First-principles data

* monoclinic Sc₃PTe₂ (space group C2/c): rMS-RPBEl electronic density of states near the Fermi level (within about 0.4 eV) 0.503 states/eV per atom
* alpha-boron, +2.4% biaxial strain parallel to (112̄0): PET-OMAD-S (machine-learned potential) cell volume per atom 7.5 Å^3/atom [measured: unstrained B (R-3m): volume = 7.32 Å³/atom (diffraction)]